DFT results

gallium(III) arsenide (GaAs) / DFT-r2SCAN / Poisson's ratio from the Hill-averaged bulk and shear moduli 0.231 / empirical-model Hv 7.196 GPa / longitudinal wave velocity of the polycrystalline aggregate 5.078 km/s / transverse elastic wave velocity in the polycrystal 3.005 km/s / Debye temperature from elastic wave velocities 349.7 K; vs experiment: Poisson's ratio 0.29 (sphalerite), microindentation hardness 7.07 GPa (zinc blende, 20 g load, PMT-3 microhardness tester), longitudinal speed of sound 5.2 km/s (293 K), transverse speed of sound 3.35 km/s (single crystal, 300 K, piezoelectrically active shear mode), Debye temperature 355 K (zincblende)
TaNbMo₂ (space group Pm) / DFT-PBEsol / Poisson's ratio from the Hill-averaged bulk and shear moduli 0.340 / longitudinal wave velocity of the polycrystalline aggregate 5.434 km/s / transverse elastic wave velocity in the polycrystal 2.676 km/s / Debye temperature from elastic wave velocities 352.6 K
ScZr₃O (space group Pm3̄m) / DFT-PBEsol / Poisson's ratio from the Hill-averaged bulk and shear moduli 0.283 / longitudinal wave velocity of the polycrystalline aggregate 5.854 km/s / transverse elastic wave velocity in the polycrystal 3.221 km/s / Debye temperature from elastic wave velocities 406.5 K
Ba₃MgO (space group Pm3̄m) / DFT-PBEsol / Poisson's ratio from the Hill-averaged bulk and shear moduli 0.310 / longitudinal wave velocity of the polycrystalline aggregate 3.217 km/s / transverse elastic wave velocity in the polycrystal 1.689 km/s / Debye temperature from elastic wave velocities 175.0 K
ScZrW₄ (space group F4̄3m) / vdW-DF3-opt2 / Poisson's ratio from the Hill-averaged bulk and shear moduli 0.328 / longitudinal wave velocity of the polycrystalline aggregate 4.865 km/s / transverse elastic wave velocity in the polycrystal 2.459 km/s / Debye temperature from elastic wave velocities 311.7 K
aluminum arsenide (AlAs) / DFT-PBEsol / Poisson's ratio from the Hill-averaged bulk and shear moduli 0.270 / empirical-model Hv 5.947 GPa / longitudinal wave velocity of the polycrystalline aggregate 5.815 km/s / transverse elastic wave velocity in the polycrystal 3.266 km/s / Debye temperature from elastic wave velocities 380.9 K; vs experiment: Poisson's ratio 0.3 (zincblende), microindentation hardness 5 GPa (sphalerite, 50 g load), longitudinal speed of sound 5.7 km/s (approximate, derived from GaAs/AlAs superlattice line frequencies with elastic model, along growth axis, Raman folded acoustic phonons), Debye temperature 416 K (single crystal)
PtAu₂Cu (space group Cmmm) / DFT-PBEsol / Poisson's ratio from the Hill-averaged bulk and shear moduli 0.391 / longitudinal wave velocity of the polycrystalline aggregate 3.834 km/s / transverse elastic wave velocity in the polycrystal 1.624 km/s / Debye temperature from elastic wave velocities 220.5 K
MgGaBi (space group F4̄3m) / DFT (LDA) / Poisson's ratio from the Hill-averaged bulk and shear moduli 0.395
rock-salt lithium hydride / DFT-PBEsol / Poisson's ratio from the Hill-averaged bulk and shear moduli 0.070 / longitudinal wave velocity of the polycrystalline aggregate 10.80 km/s / transverse elastic wave velocity in the polycrystal 7.340 km/s / Debye temperature from elastic wave velocities 1199 K; vs experiment: Poisson's ratio 0.086 (polycrystal, 298 K, 6Li isotope, ultrasound), longitudinal speed of sound 10.67 km/s (polycrystal, 298 K, 6Li isotope, ultrasound), transverse speed of sound 7.18 km/s (polycrystal, 298 K, 6Li isotope, ultrasound), Debye temperature 1135 K (from elastic constants, from ultrasonic elastic constants)
Fr2NaGaF6 (space group Fm-3m) / DFT-PBEsol / Poisson's ratio from the Hill-averaged bulk and shear moduli 0.322 / longitudinal wave velocity of the polycrystalline aggregate 3.110 km/s / transverse elastic wave velocity in the polycrystal 1.595 km/s / Debye temperature from elastic wave velocities 207.1 K
cadmium(II) oxide (CdO) (space group Pm3̄n) / DFT-PBEsol / Poisson's ratio from the Hill-averaged bulk and shear moduli 0.424 / longitudinal wave velocity of the polycrystalline aggregate 4.400 km/s / transverse elastic wave velocity in the polycrystal 1.599 km/s / Debye temperature from elastic wave velocities 199.0 K; vs experiment: CdO (NaCl structure, Fm-3m): Debye temperature 255 K (diffraction, divalent-ion scattering factors, X-ray Debye-Waller factors)
Ca2AlTaO6 (space group Fm-3m) / DFT-PBEsol / Poisson's ratio from the Hill-averaged bulk and shear moduli 0.257 / longitudinal wave velocity of the polycrystalline aggregate 7.710 km/s / transverse elastic wave velocity in the polycrystal 4.409 km/s / Debye temperature from elastic wave velocities 650.7 K